Calculated properties

formula, symmetry, case, method, average volume per atom [Å³/atom], measured
WAl, Fd-3m, -, DFT-PBEsol, 14.9, -
scandium vanadate, P2/c, -, DFT (r2SCAN), 10.2, "ScVO4 (I41/amd): volume = 11.79 Å³/atom (296 K, diffraction)"
KIF2, P6_3/mmc, ε_biax = +1.5% in the (10-10) plane, HSEsol, 25.8, -
BaPtNiAs2, I-4m2, -, AM05, 20.7, -
Ta2NbV3AsP5, Cm, -, DFT (r2SCAN), 14.8, -
Ti3S2Te4, P3m1, -, DFT (LDA), 22.5, -
strontium metatantalate, C2/m, -, DFT-PBEsol, 14.6, SrTa2O6 (Pnma): volume = 13.12 Å³/atom (diffraction)
HfNb2Mo, Immm, -, vdW-DF3-opt1, 17.8, -
FrLaS2, P63/mmc, -, DFT (r2SCAN), 33.7, -
ordered Mg0.5Zn0.5O, Pmmn, ε_biax = +0.75% in the (100) plane, rigid-ion Morse (force field), 9.4, -
TaNi2Ge3, P4/mmm, -, DFT-PBEsol, 14.0, -
Pd2AuCu3, P4/mmm, -, PET-OMAD-S (machine-learned potential), 13.3, -